Computed values

Task: estimate the LDA (VWN) result for Co3GeSi [Cmcm].
Answer: total magnetic moment per atom 0.17 Bohr magnetons per atom

Task: estimate the r2SCAN result for V2NiAs [P21/m].
Answer: volume per atom 13.2 Å³ per atom

Task: estimate the LDA result for ScMnPd6 [P4/mmm].
Answer: total magnetic moment per atom 0.49 Bohr magnetons per atom

Task: estimate the MACE-MPA-0 (machine-learned potential) result for Lu6As2Sb3Bi [C2/m].
Answer: bulk modulus B0 67 GPa

Q: What does r2SCAN+D3(BJ) give for SnPt4S7Se3 [P3m1] (at 6 GPa)?
A: The volume strain εV is -11.10 %.

Task: estimate the HSE06 result for ordered Mg0.5Zn0.5O [I-42d].
Answer: calculated bandgap 3.72 eV
Experiment gives Mg0.5Zn0.5O (alloy, P63mc) a band gap of 4.5 eV (film).

Q: What does MACE-MPA-0 (machine-learned potential) give for ScMg5 [Cm] (at 1 GPa)?
A: The volume per atom is 22.6 Å³ per atom.

Q: What does BLYP give for In2Ga3N5 [R3m] (+1% uniaxial strain along [11-20])?
A: The calculated lowest direct band-gap energy E_dir is 0.317 eV.
In the lab, In2Ga3N5 (alloy, P63mc) shows a band gap of 2.05 eV (film, optical transmission).